DFT results

Co3FeH in Pm-3m
functional: r2SCAN meta-GGA
density: 8.45 g/cm³
energy above competing phases: 133 meV/atom
cohesive energy: 4.19 eV/atom
states at Fermi level: 0.83 per eV per atom

Tl2CO3·H2O in P1
functional: HSE06 hybrid DFT
calculated band gap: 4.02 eV

CuAuTe4 in P2/c
functional: HSE06 hybrid DFT
calculated band gap: 0.00 eV

Be4O5Zn in I-4
functional: r2SCAN meta-GGA
shear modulus: 124.3 GPa
Young's modulus: 310 GPa

AlNi5Si2 in Pbam
functional: GGA-PBE
calculated band gap: 0.00 eV

S2SnSr in Cc
functional: HSE06 hybrid DFT
calculated band gap: 1.21 eV

C2Nb4Te3 in P-6m2
functional: GGA-PBE
formation energy: -0.43 eV/atom

Co3TeO6 in R3
functional: r²SCAN+rVV10
volume: 10.6 Å³/atom
lab value: Co3TeO6 (C2/c): volume = 11.28 Å³/atom (292 K, diffraction)

Cl3CsI2Th in Imma
functional: r2SCAN meta-GGA
density: 3.66 g/cm³
energy above competing phases: 65 meV/atom
cohesive energy: 3.94 eV/atom

HfO6TaY in Pc
functional: r2SCAN meta-GGA
formation energy: -3.59 eV/atom

As2Mn4Te in R-3m
functional: HSE06 hybrid DFT
largest atomic moment: 4.50 μB
magnetisation: 0.00 T
lead of parallel spins over the best other order: -222 meV per magnetic atom

Li5NS in P-6m2
functional: r²SCAN+rVV10
formation energy: -0.82 eV/atom

MgAgGa in Pnma
functional: r2SCAN meta-GGA
formation energy: -0.14 eV/atom

SrCaCo2O5 in Pmmm
functional: r²SCAN linear response, mean field
mean-field Néel temperature by linear response: 1206 K

CaF6Ge in Pna2_1
functional: r2SCAN meta-GGA
remark: without LO-TO splitting
highest zone-center phonon: 660 cm-1

I6NaY2 in P312
functional: r²SCAN+rVV10
density: 4.56 g/cm³
cohesive energy: 3.56 eV/atom

Co4O8Sr in C2/m
functional: r²SCAN+U
calculated band gap: 1.47 eV

MoNi2P4W in Pmmn
functional: r2SCAN meta-GGA
formation energy: -0.57 eV/atom

Cl5Rb3V in P6_3/mcm
functional: r²SCAN+rVV10
density: 3.27 g/cm³
energy above competing phases: 73 meV/atom
cohesive energy: 3.63 eV/atom

F3FeNiO in P2_1
functional: r²SCAN+rVV10
volume: 10.9 Å³/atom

BeGa2Ir2Nb2 in P-4m2
functional: r2SCAN meta-GGA
density: 10.87 g/cm³
cohesive energy: 5.76 eV/atom

ZrNi8BeSi4 in I4/mcm
functional: r2SCAN meta-GGA
magnetic moment: 0.00 μB/atom

Ba3Li4N6Ti2 in C2/m
functional: r²SCANh
volume: 14.8 Å³/atom

HfPtSn in F-43m
functional: r2SCAN meta-GGA
formation energy: -1.08 eV/atom